Crystal, Symmetry, System, Method, Remark, Result, measured
tetragonal Ni-Cu-Sn compound Ni2CuSn, "P4/mmm, no. 123", -, r2SCAN, -, elastic Debye temperature 376.1 K, -
monoclinic C10H9BrClNO2, "P21, no. 4", -, HSE06+D3, -, shortest distance from C to its first shell of neighbours 1.081 Å; longest distance from C to its first shell of neighbours 1.499 Å, -
HfZr2SiO8, Pmmn, -, r2SCAN, -, density 6.290 g/cm³; mean distance to the nearest neighbour 1.922 Å; lattice constant a 6.601 Å; lattice constant b 6.627 Å; lattice constant c 6.240 Å; mean distance from the Zr site to its 6 nearest neighbours 2.100 Å, -
triclinic C11H17NO3, "P1, no. 1", at 4 gigapascals, PET-MAD-S 1.6+D3(BJ) (machine-learned potential), -, volume 6.9 Å³ per atom, "C11H17NO3 (P1) at ambient pressure: volume 8.79 Å³/atom (150 K, diffraction)"
Kr, Im-3m, -, rVV10, -, volume 43.3 Å³ per atom, -
tetragonal SnSi4CGe4, "I-4m2, no. 119", shear strain of +4.5% between the [110] and [001] directions, GFN1-xTB (tight binding), -, density of states within about 0.2 eV of the Fermi level 0.060 states/eV per atom; energy relative to the unstrained cell 5.225 meV/atom; shear stress 1.722 GPa, -
C20H28S4, P-1, -, SCC-DFTB+LJ (tight binding), -, electron effective mass 2.53 electron masses, -
KPrS2, R-3m, -1.6% biaxial strain in the (0001) plane, PBEsol, -, lattice constant a 4.057 Å; lattice constant c 22.03 Å; density 3.873 g/cm³; mean distance to the nearest neighbour 2.891 Å; shortest distance from S to its first shell of neighbours 2.796 Å; longest distance from S to its first shell of neighbours 2.796 Å, "unstrained KPrS2 (α-NaFeO2 type, R-3m): a = 4.185, c = 21.75 Å (X-ray diffraction)"
cubic LaN2 (lanthanum nitride), "Fm-3m, no. 225", -, PET-OMat-S (machine-learned potential), doubtful: the cell is unstable against strain in DFT, longitudinal speed of sound in a polycrystal 5.369 km/s; transverse speed of sound in a polycrystal 2.983 km/s; elastic Debye temperature 384.1 K, -
rhombohedral Cu7S5SeTe, "R3m, no. 160", at 12 gigapascals, r2SCAN, -, lattice constant a 3.474 Å; lattice constant c 66.40 Å; density 5.825 g/cm³; mean distance to the nearest neighbour 2.181 Å; shortest distance from Te to its first shell of neighbours 2.464 Å; longest distance from Te to its first shell of neighbours 2.478 Å, -
TaNb2N3, R32, -, PET-MAD-S 1.6 (machine-learned potential), -, bulk modulus 260 GPa, -
Sr3Fe2O4Cl2, I4/mmm, -, HSE06, -, volume 16.2 Å³ per atom, -